Computed values

Within DFT (PBE), Nb4BCTe2 (P-3m1, No. 164) is found to have a cell volume per atom of 17 Å³/atom.
Within DFT (PBE), MnW (Cmmm, No. 65) is found to have a cell volume per atom of 14 Å³/atom.
Within PET-OMAD-S (machine-learned potential), Ga4PN3 (P-43m, No. 215) ((111) in-plane biaxial strain of +1%) is found to have a cell volume per atom of 14 Å³/atom.
Within vdW-DF, Ni2Ge (P63/mmc, No. 194) (at 6 gigapascals) is found to have a cell volume per atom of 12 Å³/atom.
Within DFT (PBEsol), Ag5In3S4 (Cm, No. 8) is found to have a cell volume per atom of 25 Å³/atom.
Measurements on unstrained AlYO3 (P63/mmc) find a volume of 12.34 Å³/atom (diffraction). orthorhombic AlYO3 ([001] axis strained uniaxially by +2%) was studied in DFT (PBEsol), where its cell volume per atom equals 10 Å³/atom.
As measured, unstrained PdPbO2 (Imma) has a volume of 15.05 Å³/atom (diffraction). PdPbO2 (Imma, No. 74) ([001] axis strained uniaxially by -0.75%) was studied in PET-OMat-S (machine-learned potential), where its cell volume per atom equals 16 Å³/atom.
Within SevenNet-l3i5 (machine-learned potential), AgNi (R-3m, No. 166) ([0001] axis strained uniaxially by +0.5%) is found to have a cell volume per atom of 15 Å³/atom.